Calculated properties

Compound	Space group	System	experiment	Method	Remark	Result
SiO$_2$ (silica)	C2/c, #15	-	volume = 17.22 Å³/atom (diffraction)	PBE	-	cell volume per atom 15.5 A^3/atom
chalcopyrite NaPN2	I-42d	-2.4% biaxial strain in the (001) plane	-	GW (G0W0 from PBEsol)	-	calculated E$_g$^dir 6.655 eV
Sc$_2$SeTe$_2$	-	2D slab	-	PBEsol	-	ionization potential (IP) 5.14 eV
BaMgHfTiO$_6$	F$\bar{4}$3m, #216	-	-	r²SCAN	-	formation energy from the elements -3.18 eV/atom
MnS (manganese sulfide)	R$\bar{3}$m, #166	+0.8% [0001] uniaxial strain	-	revPBE+U	-	net magnetic moment μ 0.00 Bohr magnetons per atom
SnO (tin monoxide)	Pmn2$_1$, #31	-	-	r2SCAN+rVV10	-	min. optical phonon freq. at Γ (imag. as negative) 103.2 cm⁻¹
ordered Sn$_{0.2}$Si$_{0.3}$Ge$_{0.5}$	I$\bar{4}$m2, #119	-	-	rSCAN	-	harmonic mean of the directional hole effective masses 0.088 m0
m-lithium zirconate	-	(001) plane strained biaxially by +1%, remaining dimensions unchanged	-	MACE-MPA-0 (machine-learned potential)	-	energy difference ΔE with respect to the unstrained lattice 1.586 meV/atom; mean biaxial stress (tension positive) 2.380 GPa
CdSO4	Cmcm, No. 63	in the CaSO4 lattice	-	LDA	-	calculated E$_g$^dir 3.252 eV
GeSi$_6$C$_7$	R3m, #160	lattice parameters set to SnSi$_6$C$_7$ values	-	GFN1-xTB (tight binding)	-	average electron effective mass 0.54 m0
GaPO4	C2221	-	GaPO4 (P3121): band gap = 7.1 eV	BLYP	-	calculated E$_{gap}$ 4.38 eV
hcp thulium	-	-2% [11$\bar{2}$0] uniaxial strain	unstrained Tm (P63/mmc): saturation moment per atom = 7.14 μB (extrapolated to 0 K)	PBEsol	-	net magnetic moment μ 1.09 Bohr magnetons per atom
GaAlN2O8	C2	-	-	SevenNet-l3i5 (machine-learned potential)	-	cell volume per atom 11.3 A^3/atom
MoSn$_3$S$_8$	R$\bar{3}$m, #166	under biaxial strain of +2% in the (0001) plane	-	PBE	-	strain perpendicular to the (0001) plane -0.815 %
PbSO4	Pmn21	-	PbSO4 (Pnma): highest zone-centre phonon = 1157 cm⁻¹ (Raman)	r2SCAN+rVV10	without LO-TO splitting	maximum zone-center phonon frequency (no LO-TO splitting) 1126 cm⁻¹
InSc3N4	P-6m2	+1.5% shear strain between [11-20] and [0001]	-	PBE	-	average electron effective mass 0.24 m0
Cd2BiCl	R3m	-	-	MACE-MPA-0 (machine-learned potential)	doubtful: it relaxed to a cell whose proportions differ from the given one's by over 8%	cell volume per atom 35.8 A^3/atom
ordered Sn$_{0.375}$Si$_{0.625}$	Cmm2, #35	-	-	PET-OMat-S (machine-learned potential)	without LO-TO splitting	maximum zone-center phonon frequency (no LO-TO splitting) 418 cm⁻¹
La$_5$Pb$_3$	P6$_3$/mcm, #193	-	-	r²SCAN	-	a 9.584 Å; cell length c 7.135 Å; D$_{calc}$ 7.700 g/cm3; mean nearest-neighbour distance 3.329 Å
CdI2	-	sheet, +2.25% biaxial strain in its plane	-	HSE06	-	ionization potential (IP) 7.10 eV
YSc2N3	P-3m1	-	-	r2SCAN+rVV10	-	min. optical phonon freq. at Γ (imag. as negative) 151.7 cm⁻¹
ScB$_5$P$_6$	Amm2, #38	-	-	r2SCAN+D3(BJ)	-	calculated E$_{gap}$ 0.00 eV
CsNaMnF$_6$	F$\bar{4}$3m, #216	-	-	PBEsol+U	-	net magnetic moment μ 0.33 Bohr magnetons per atom
cubic lead hafnate	Pm$\bar{3}$m, #221	-	PbHfO3 (perovskite, Pbam): band gap = 3.4 eV (optical measurement)	HSE06@PBE	-	calculated E$_g$^dir 3.534 eV
MgGeN$_2$ (magnesium germanium nitride)	P2$_1$/c, #14	under biaxial strain of +1% in the (010) plane	MgGeN2 (Pna21): band gap = 4.28 eV (film, optical transmittance)	HSE06	-	calculated E$_g$^dir 3.667 eV
ZrSn$_3$O$_6$	P4/mmm, #123	-	-	PBEsol	-	harmonic mean of the directional hole effective masses 0.394 m0
CoPd	P3m1, #156	+0.75% [1$\bar{1}$00] uniaxial strain	-	MACE-MPA-0 (machine-learned potential)	-	cell volume per atom 13.5 A^3/atom
ZnCr$_2$O$_4$ (zinc chromite)	I4$_1$/amd, #141	-	ZnCr2O4 (Fd-3m): formation enthalpy = -1548.1 kJ/mol, or -2.2921 eV/atom (298 K)	PBE	-	formation energy from the elements -1.89 eV/atom
niccolite (nickel arsenide)	-	-	-	PET-MAD-S 1.6 (machine-learned potential)	without LO-TO splitting	maximum zone-center phonon frequency (no LO-TO splitting) 295 cm⁻¹
SnSe$_2$ (tin diselenide)	-	2D slab, under an in-plane biaxial strain of +6%	-	HSE06	-	ionization potential (IP) 6.95 eV
BaPI	Cc, #9	-	-	PBE	-	formation energy from the elements -0.80 eV/atom
WMoSe4	-	sheet, +2% biaxial strain in its plane	-	PBE+SOC	-	EA 4.10 eV